Simulation summary

Experiment gives Sb2SeTe2 (R-3m) a volume of 30.32 Å³/atom (302 K, diffraction). Calculations on rhombohedral Sb2SeTe2 (R3m, #160) with PET-OMat-S+D3(BJ) (machine-learned potential) yield a volume of 30.0 Å³/atom.
With WC, we obtain for the neutral Si vacancy (site 12 of 15) in monoclinic GeSi15 (Cm, #8) (48-atom cell) (remark: doubtful: the moment doesn't fit the electron count, so bands are partly filled on this k-mesh) a net spin moment of the cell of 0.995 μB and a largest spin moment on one atom of 0.177 μB.